| crystal | space group | case | theory | remark | result | lab value |
|---|---|---|---|---|---|---|
| Mn3GeC | Pm-3m | - | PBEsol | - | volumetric mass density 7.886 g/cm3; mean NN distance 2.028 Å; length of lattice vector a 3.745 Å; ⟨d⟩ from the Ge site to its 12 NNs 2.648 Å | - |
| ZrPtNi2Si4 | Pm | +4.5% shear strain between [010] and [001] | optB88-vdW | - | DOS within ~0.2 eV of E_F 0.392 states/eV per atom | - |
| GaScO3 | P1, triclinic | on the lattice of GaAlO3 | LDA | - | calculated smallest direct gap 2.945 eV | - |
| cuprite dicopper oxide | - | - | r²SCAN | - | calculated bandgap 0.82 eV | band gap 2.17 eV (0 K) |
| Ta3W2C5 | I4/mmm | - | PBEsol | - | DOS within ~0.2 eV of E_F 0.346 states/eV per atom | - |
| Al5N2PAs2 | R3m, rhombohedral | - | PBE | - | bulk elastic modulus 91 GPa | - |
| face-centered cubic gold | - | - | LAK | - | cell volume per atom 19.2 Å³ per atom | volume 16.88 Å³/atom (293 K, diffraction) |
| K2SnCl6 | P21/c | - | TASK | - | average electron effective mass 1.11 m_0 | - |
| GeC7 | P-6m2 | - | PBE+D3(BJ) | - | ΔE_f 1.17 eV/atom | - |
| K2MgHfO4 | C2/m, monoclinic | - | PBE0@PBE | - | calculated smallest direct gap 6.415 eV | - |
| copper(II) pyrovanadate | C2/m, monoclinic | - | PBE | - | average electron effective mass 1.54 m_0 | - |
| Cd3ZnTe4 | Cm, monoclinic | - | PBEsol | - | calculated bandgap 0.71 eV | - |
| RbTlBi2O4 | C2, monoclinic | - | PBE | - | average electron effective mass 0.60 m_0 | - |
| CdInGe | F-43m, cubic | - | PBE | - | cell volume per atom 26.1 Å³ per atom | - |
| CuPt-ordered InGaP2 | - | +0.5% uniaxial strain along [0001] | PBEsol | without LO-TO splitting | highest Γ-point phonon frequency 349 cm⁻¹ | unstrained InGaP2 (alloy, F-43m): highest zone-centre phonon 372 cm⁻¹ (infrared transmission) |
| InGaTe2 | P-6m2 | -0.8% biaxial strain in the (0001) plane | rVV10 | doubtful: the gap is so narrow that the bands may be crossed or inverted | calculated bandgap 0.04 eV | - |